{"formula": "Na2Zn2S3", "sg": "P21/c", "case": "(010) surface, 10.6 Å film", "xc": "PBEsol", "ionisation energy [eV]": 5.0}
{"formula": "orthorhombic NbMoW₂Se₈", "sg": "Pmm2", "xc": "GFN1-xTB (tight binding)", "cell volume per atom [Å3/atom]": 19}
{"formula": "trigonal ScCu₂GaO₄(112̄0) surface", "sg": "P3̄m1", "case": "6.2 Å film", "xc": "r²SCAN", "ionisation energy [eV]": 4.5}
{"formula": "rhombohedral gallium(II) sulfide", "sg": "R3̄m", "case": "two-dimensional (2D) nanosheet, 1 layer", "xc": "r²SCAN", "remark": "doubtful: it includes the strain energy of another functional's geometry", "heat of formation [eV atom⁻¹]": -0.8}
{"formula": "monoclinic zinc metastannate(001) surface", "sg": "C2/m", "case": "5.9 Å film", "xc": "PBE", "calculated lowest direct bandgap [eV]": 1.725, "measured": "bulk ZnSnO3 (R-3): optical gap 3.7 eV (at an unstated temperature, by optical absorption)"}
{"formula": "2H-SiC", "sg": "P63mc", "case": "P substituting for C, 1 in 18", "xc": "PBE+D3", "remark": "doubtful: it includes the strain energy of another functional's geometry", "ΔE_sub [eV]": 2.9}
{"formula": "tetragonal MgHfN₂(110) surface", "sg": "I4̄2d", "case": "8.6 Å film", "xc": "PBE", "surface formation energy [J m⁻²]": 1.8}
{"formula": "orthorhombic TaRe(100) surface", "sg": "Cmmm", "case": "9.4 Å film", "xc": "PBE", "E_vac − EF [eV]": 4.0}
{"formula": "rhombohedral Al₂PAs(112̄0) surface", "sg": "R3m", "case": "11.8 Å film", "xc": "PBE", "conduction band minimum below the vacuum level [eV]": 4.4}
{"formula": "monoclinic HfZrSe₄(010) surface", "sg": "P2₁/m", "case": "4.0 Å film", "xc": "r²SCAN", "conduction band minimum below the vacuum level [eV]": 4.4}
{"formula": "hcp Hf", "sg": "P63/mmc", "xc": "PBE", "near-Fermi-level density of states (DOS, window half-width ≈ 0.2 eV) [states/eV per atom]": 0.794, "average Fermi velocity [10⁵ m/s]": 3.986}
{"formula": "rhombohedral Na₂Li₂TaNb₃O₁₂", "sg": "R3", "xc": "PBEsol", "ρ [g/cm^3]": 5.218, "nearest-neighbor distance averaged over all atoms [Å]": 1.967, "cell parameter a [Å]": 5.335, "unit cell dimension c [Å]": 27.56, "mean separation ⟨d⟩ between tantalum and its 6 closest neighbors [Å]": 1.996, "mean separation ⟨d⟩ between niobium and its 6 closest neighbors [Å]": 1.993}
{"formula": "trigonal InAl₂Sb₃(112̄0) surface", "sg": "P3m1", "case": "4.5 Å film", "xc": "PBE", "surface formation energy [J m⁻²]": 0.4}
{"formula": "monoclinic RuNiGe₂(001) surface", "sg": "P2₁", "case": "14.2 Å film", "xc": "PBE", "near-Fermi-level density of states (DOS, window half-width ≈ 0.2 eV) [states/eV per atom]": 0.527}
{"formula": "rhombohedral CdZnSe₂(112̄0) surface", "sg": "R3m", "case": "8.4 Å film", "xc": "PBE", "surface formation energy [J m⁻²]": 0.2}
{"formula": "cubic NbMoCo₄", "sg": "F4̄3m", "case": "Fe-on-Co substitution, 25% Fe", "xc": "PBE", "near-Fermi-level density of states (DOS, window half-width ≈ 0.4 eV) [states/eV per atom]": 1.392, "spin polarisation in the vicinity of the Fermi level [%]": -0.11, "total spin moment ms of the cell [μB]": 3.559, "maximum atom-resolved spin moment [μB]": 1.891}